crystal	space group	method	average volume per atom [Å³ per atom]	experimental value
TiPd3Au2	Cmmm	r²SCAN	15.7	-
indium(III) fluoride (InF3)	#63	r²SCAN	17.9	InF3 (R-3c): volume 15.19 Å³/atom (diffraction)